DFT results

We ran DFT (PBEsol) on TiNbB in P3m1 (on the lattice of TiNbC) and found that its ab-plane electron-phonon resistivity at 300 K is 26.28 μΩ cm, its c-axis resistivity due to electron-phonon scattering at 300 K is 81.67 μΩ cm, its dimensionless electron–phonon coupling λ_el-ph is 0.413 and its electron mean free path (EMFP) at 300 K is 3.801 nm.
When vanadium aluminum carbide MAX phase is calculated with DFT (PBEsol), the ab-plane electron-phonon resistivity at 300 K is 12.55 μΩ cm, the c-axis resistivity due to electron-phonon scattering at 300 K is 49.74 μΩ cm, the dimensionless electron–phonon coupling λ_el-ph is 0.269 and the electron mean free path (EMFP) at 300 K is 7.945 nm. Experiment gives V2AlC (P63/mmc) a resistivity of 80 μΩ cm (polycrystal, 295 K, four-probe) and a resistivity of 25 μΩ cm (300 K).
When D022 TaNi3 in I4/mmm is calculated with DFT (PBEsol), the ab-plane electron-phonon resistivity at 300 K is 8.386 μΩ cm, the c-axis resistivity due to electron-phonon scattering at 300 K is 12.40 μΩ cm, the dimensionless electron–phonon coupling λ_el-ph is 0.151 and the electron mean free path (EMFP) at 300 K is 14.71 nm.
When hexagonal MoZrC2 in P-6m2, hexagonal is calculated with DFT (PBEsol), the ab-plane electron-phonon resistivity at 300 K is 37.40 μΩ cm, the c-axis resistivity due to electron-phonon scattering at 300 K is 19.98 μΩ cm, the dimensionless electron–phonon coupling λ_el-ph is 0.312 and the electron mean free path (EMFP) at 300 K is 11.41 nm.
When tetragonal ordered Hf0.25Zr0.75C in P4/mmm, tetragonal is calculated with DFT (PBEsol), the ab-plane electron-phonon resistivity at 300 K is 17.38 μΩ cm, the c-axis resistivity due to electron-phonon scattering at 300 K is 16.51 μΩ cm, the dimensionless electron–phonon coupling λ_el-ph is 0.178 and the electron mean free path (EMFP) at 300 K is 21.98 nm.
We ran DFT (PBEsol) on AlB2-type vanadium diboride in P6/mmm, hexagonal (at 10 GPa) and found that its ab-plane electron-phonon resistivity at 300 K is 7.275 μΩ cm, its c-axis resistivity due to electron-phonon scattering at 300 K is 5.458 μΩ cm, its dimensionless electron–phonon coupling λ_el-ph is 0.291 and its electron mean free path (EMFP) at 300 K is 11.26 nm. Experiment gives VB2 (P6/mmm) at ambient pressure a resistivity of 16 μΩ cm.
We ran DFT (PBEsol) on hexagonal Pt5Ca in P6/mmm, hexagonal and found that its ab-plane electron-phonon resistivity at 300 K is 20.59 μΩ cm, its c-axis resistivity due to electron-phonon scattering at 300 K is 13.46 μΩ cm, its dimensionless electron–phonon coupling λ_el-ph is 0.367 and its electron mean free path (EMFP) at 300 K is 7.365 nm.
We ran DFT (PBEsol) on tetragonal AlNaSi in P4/nmm, tetragonal (+1% biaxial strain in the (001) plane) (remark: doubtful) and found that its ab-plane electron-phonon resistivity at 300 K is 62.25 μΩ cm, its c-axis resistivity due to electron-phonon scattering at 300 K is 1889 μΩ cm, its dimensionless electron–phonon coupling λ_el-ph is 0.361 and its electron mean free path (EMFP) at 300 K is 6.811 nm. Experimentally, unstrained AlNaSi (anti-PbFCl type, tetragonal, P4/nmm) has a resistivity of 900 μΩ cm (single crystal, in the basal plane, 300 K, four-terminal resistivity). Experimentally, unstrained AlNaSi (tetragonal anti-PbFCl type, P4/nmm) has a resistivity of 19700 μΩ cm (along c, 300 K, electrical transport).
When tetragonal HfZr2CN2 in I4/mmm, tetragonal (on the lattice of Ti2HfCN2) is calculated with DFT (PBEsol), the ab-plane electron-phonon resistivity at 300 K is 8.048 μΩ cm, the c-axis resistivity due to electron-phonon scattering at 300 K is 7.451 μΩ cm, the dimensionless electron–phonon coupling λ_el-ph is 0.431 and the electron mean free path (EMFP) at 300 K is 12.01 nm.
We ran DFT (PBEsol) on tetragonal IrCu2Nb in P4/mmm, tetragonal (on the lattice of NbRu2Ir) and found that its ab-plane electron-phonon resistivity at 300 K is 32.34 μΩ cm, its c-axis resistivity due to electron-phonon scattering at 300 K is 72.49 μΩ cm, its dimensionless electron–phonon coupling λ_el-ph is 0.830 and its electron mean free path (EMFP) at 300 K is 2.310 nm.
We ran DFT (PBEsol) on tetragonal Nb2Ta in I4/mmm, tetragonal (on the lattice of TaMo2) and found that its ab-plane electron-phonon resistivity at 300 K is 12.51 μΩ cm, its c-axis resistivity due to electron-phonon scattering at 300 K is 15.33 μΩ cm, its dimensionless electron–phonon coupling λ_el-ph is 1.043 and its electron mean free path (EMFP) at 300 K is 3.554 nm.
We ran r2SCAN meta-GGA on AlB2-type YB2 in P6/mmm (-1.2% biaxial strain in the (0001) plane) and found that its ab-plane electron-phonon resistivity at 300 K is 13.08 μΩ cm, its c-axis resistivity due to electron-phonon scattering at 300 K is 15.11 μΩ cm, its dimensionless electron–phonon coupling λ_el-ph is 0.415 and its electron mean free path (EMFP) at 300 K is 10.03 nm. In experiments on unstrained YB2 (P6/mmm), the resistivity is 39 μΩ cm (single crystal, in the basal plane, 293 K) and the resistivity is 39 μΩ cm (298 K).